- wurtzite BAs (P63mc): r2SCANh net magnetization 0.00 Bohr magnetons per atom
- Y11MnW12O48 (P2/m): r2SCAN+U enthalpy of formation -2.84 eV/atom
- As1 Cu3 S3 Se1 (Cm): r2SCAN ρ 4.84 g/cm^3, energy above the lowest-energy combination of other phases 33 meV per atom, cohesive energy per atom 3.50 eV/atom
- Hf15 O48 Pd1 Zn16 (R3), (01-12) facet: r2SCAN (remark: may be polar) surface formation energy 1.46 J m-2
- Li1 O4 Rh1 Si1 (Pnma), (010) facet: r2SCAN valence band maximum below the vacuum level 5.47 eV
- Mo1 O10 Ti1 V2 (Pmn21): r2SCAN+U volume per atom 15.7 Å3/atom
- Sr3(BO3)2 (R-3c): a calculation of Ce³⁺'s light (r2SCAN+U ΔSCF and a learned potential's force constants) width of each of the two Ce³⁺ emission bands at 300 K 256 meV
- Ag1 Au1 Pd1 Zr1 (Pmn21), (010) facet: r2SCAN r2SCAN-calculated energy of nondissociative adsorption of H2 -0.35 eV
- La5 O12 Sc3 (P-1): HSE06 volume per atom 14.3 Å3/atom
- Cu3 Fe3 Ga2 Te8 (P-4), (111) facet, slab: large: r2SCAN DFT-r2SCAN adsorption energy of atomic hydrogen 0.26 eV, adsorption energy of CO calculated with the r²SCAN functional -0.44 eV, E_ads(H) − E_ads(CO) (r²SCAN) 0.70 eV
- Cd3 I5 (C2/m): r2SCANh volume per atom 40.2 Å3/atom
- Al2 As4 Ge1 Zn1 (Cmc21): r2SCAN enthalpy of formation -0.40 eV/atom
- CaNb2O6 (Pbcn): r2SCAN enthalpy of formation -3.14 eV/atom; vs experiment: formation enthalpy = -2664 kJ/mol (powder, 298.15 K)
- TaNbRe2 (Fm-3m), (331) surface: PBEsol surface formation energy 3.57 J m-2
- S1 Ta9 (P4/nmm): r2SCAN+rVV10 volume per atom 17.6 Å3/atom
- In1 N6 Sc3 Zr2 (P-3m1): r2SCAN volume per atom 12.8 Å3/atom
- NaBiTi2O6 (sodium bismuth titanate) (Amm2): r2SCAN enthalpy of formation -2.66 eV/atom
- Na1 S7 Si1 Y3 (P63): r2SCAN volume per atom 20.5 Å3/atom; vs experiment: volume = 19.64 Å³/atom (diffraction)
- Li2Ca2MgSn2Te6 (R-3m), interstitial H: the study of a defect in DD-RSH-CAM (with r2SCAN's lattice and size correction) donor level below the CBM (DD-RSH-CAM) 1.02 eV, DD-RSH-CAM acceptor ionisation energy of the defect, measured from the valence band edge 0.34 eV, DD-RSH-CAM energy separation between the deepest defect level and the nearer of the VBM and CBM 0.34 eV, DD-RSH-CAM defect formation energy of the +1 hydrogen interstitial at the valence band edge (relative to gaseous H2) 1.55 eV
- Ge1 O3 Tl2 (Cc): r2SCAN volume per atom 18.6 Å3/atom
- NaSrPd4Si4 (P4mm): r2SCAN net magnetization 0.00 Bohr magnetons per atom
- Cu1 Ni1 Te2 (P-3m1): r2SCAN K_0 91 GPa
- Ni2 Te1 (R3m): r2SCAN volume per atom 16.9 Å3/atom
- Bi2 Co1 Ir1 Se2 (P21), (102) facet: RPBE hydrogen adsorption energy calculated with the RPBE functional -0.49 eV
- Cu2 Mo1 O4 (I41/amd): r2SCANh net magnetization 0.00 Bohr magnetons per atom
- LiLa3SnTe3 (Cc): r2SCAN+rVV10 shear modulus G 28 GPa, tensile modulus 70 GPa
- zinc-blende manganese sulfide: HSE06 calculated minimum direct energy gap 3.34 eV
- In1 O2 V1 (C2/m): r2SCAN K_0 129 GPa
- Cd4 S1 Te3 (I-42m): r2SCAN ρ 5.52 g/cm^3, energy above the lowest-energy combination of other phases 18 meV per atom, cohesive energy per atom 2.37 eV/atom
- ZnSnN2 (zinc tin nitride) (P-4m2), (001) facet: r2SCAN (remark: may be polar) surface formation energy 1.44 J m-2
- As3 Na1 Si2 (P42/nmc): HSE06 calculated band gap E_g 1.25 eV
- Al10 Cu3 Se17 (C2), (20-1) facet: r2SCAN surface formation energy 0.51 J m-2